Within PBE+D3(BJ), laitakarite (Bi4Se3) (+1.6% biaxial strain in the (0001) plane) is found to have a volume of 30 Å³ per atom. As measured, unstrained Bi4Se3 (R-3m) has a volume of 30.08 Å³/atom (diffraction).
CoAsP [P21] was studied in GGA-PBE, where its lattice constant a equals 5.749 Å, its lattice constant b equals 5.734 Å, its lattice constant c equals 5.813 Å, its density equals 6.315 g/cm³, its mean distance to the nearest neighbour equals 2.270 Å and its β of the conventional cell equals 115.2 °.
Within PET-OMAD-S (machine-learned potential), monoclinic SbAl3PAs3 [Pm] is found to have a bulk modulus of 53 GPa.
Within optB88-vdW, 2H-TaS2 [P63/mmc] is found to have a volume of 20 Å³ per atom. Measurements on it find a volume of 19.18 Å³/atom (diffraction).
Within GGA-PBEsol, V2O2Te [I41md] (at 5 GPa) is found to have a lattice constant a of 5.513 Å, a lattice constant c of 8.910 Å, a density of 6.414 g/cm³, a mean distance to the nearest neighbour of 2.012 Å, a shortest distance from Te to its first shell of neighbours of 2.620 Å and a longest distance from Te to its first shell of neighbours of 2.620 Å.
orthorhombic KYSn2O6 [Amm2] (started as Cm) was studied in SCAN, where its formation energy equals -2.4 eV per atom.
monoclinic VPtSe2Te2 [P2/m] was studied in r2SCAN+rVV10 (remark: doubtful: it includes the strain energy of another functional's geometry), where its formation energy equals -0.5 eV per atom.
BaNiSTe [Pmm2] (at 2 GPa) was studied in GGA-PBEsol, where its volume equals 24 Å³ per atom.
monoclinic Nb6AsP5 [C2] (+3% uniaxial strain along [100]) was studied in HSE06 hybrid DFT, where its computed band gap equals 0.0 eV.
tetragonal BaSiO2S [P4/mmm] (at 10 GPa) was studied in GGA-PBE, where its volume equals 14 Å³ per atom.
Within DFT-LDA, trigonal ordered In0.5Al0.5N [P3m1] is found to have a density of 5.579 g/cm³, a mean distance to the nearest neighbour of 1.959 Å, a lattice constant a of 3.291 Å, a lattice constant c of 10.78 Å and a mean distance from the In site to its 4 nearest neighbours of 2.095 Å.
Within GGA-PBE, orthorhombic NaLaTi2O6 [Pmm2] (at 10 GPa) (remark: doubtful) is found to have an electron effective mass of 0.55 electron masses.
Within GGA-PBE, orthorhombic Zn5S2SeTe2 [F222] is found to have a density of 4.940 g/cm³ and a mean distance to the nearest neighbour of 2.485 Å.
Within r2SCAN meta-GGA, orthorhombic Ta2O5 [Pmmn] (at 10 GPa) is found to have a computed smallest direct gap of 3.306 eV. As measured, Ta2O5 (Amm2) at ambient pressure has a band gap of 4.0 eV (powder, diffuse reflectance).
Within GGA-PBE, orthorhombic HfTiCu2Ge2 [Cmcm] is found to have a volume of 16 Å³ per atom.
Within DFT-LDA, an atomically thin sheet of TlI is found to have a lowest optical phonon at the zone centre (negative if imaginary) of 19.95 cm⁻¹.